optB88-vdW gives ordered Zr₀.₅Ti₀.₅Br₄ (P2) a cell volume per atom of 30.9 Å^3/atom. HISS gives L12 NbRh₃ a cell volume per atom of 14.1 Å^3/atom. As measured, NbRh3 (Pm-3m) has a volume of 14.43 Å³/atom (diffraction).